Simulation summary

AsPSi2 in Cm was studied in PET-OMat-S+D3(BJ) (machine-learned potential) (remark: without LO-TO splitting), where its highest optical phonon frequency at Γ equals 531 cm⁻¹. A slab cut parallel to the (10-10) plane of TeZn (about 11 Å thick, with S for the outermost Te) was studied in PBEsol, where its CBM depth below vacuum equals 4.08 eV. Within LDA, a selenium substitutional on bismuth (Se_Bi) in Al2BiSb in P-4m2 (25% Se) is found to have a calculated energy gap between occupied and unoccupied states of 0.000 eV. Within r2SCAN, a neutral rubidium vacancy (V_Rb) in Cl6PbRb2 in Fm-3m (36-atom cell, from the pure elements) (remark: doubtful: the cell's symmetry or starting geometry may have kept it from a lower structure) is found to have a defect formation enthalpy ΔHf of 6.06 eV. face-centered cubic Ag was studied in r2SCAN+SOC (remark: doubtful), where its density of states N(E) averaged over approximately EF ± 0.4 eV equals 0.257 states/eV per atom. A calcium substitutional on yttrium (Ca_Y) in LaO3Y in P3m1 (16.7% Ca) was studied in PBEsol, where its a equals 3.793 Å, its cell parameter along the c axis equals 5.904 Å, its avg. dopant–NN distance (4 neighbors) equals 2.292 Å and its atomic volume change ΔΩ/Ω0 equals 0.583 %. zinc-blende ClCu(110) (9.4 Å film) was studied in HSE06, where its E_vac − E_VBM equals 6.42 eV. MgS2Se2Zn3 in P3m1 was studied in HSE06@PBE, where its calculated widest gap in the density of states around EF equals 2.595 eV and its calculated energy gap between occupied and unoccupied states equals 2.595 eV. C2SiSn in P63mc was studied in PBE, where its a equals 3.346 Å and its cell parameter along the c axis equals 11.02 Å. Within HSEsol, Al substituting for Si (site 4 of 5) in GeSi5N8 in Pm (10% Al) (remark: doubtful) is found to have a total magnetic moment per cell of 0.996 μB. As measured, PbSe (Fm-3m) has an electron affinity of 4.2 eV. The (001) surface of rock-salt PbSe in Fm-3m (15.3 Å film) was studied in PBEsol, where its CBM depth below vacuum equals 3.86 eV. In the lab, bulk Ru (P63/mmc) shows a band gap of 0 eV (a metal, no gap). hcp Ru(0001) in P63/mmc (8.6 Å film) was studied in r2SCAN, where its calculated band gap Eg equals 0.00 eV.